DFT results

- NaBO₂ (R3̄c): DFT-r2SCAN volume 10.7 Å3/atom; vs measured: volume 11.08 Å³/atom (diffraction)
- ScAu (Pm3̄m): PET-OMATPES (a learned potential that was trained on r2SCAN), at its own relaxed structure and not DFT's volume 19.5 Å3/atom; vs measured: volume 19.14 Å³/atom (diffraction)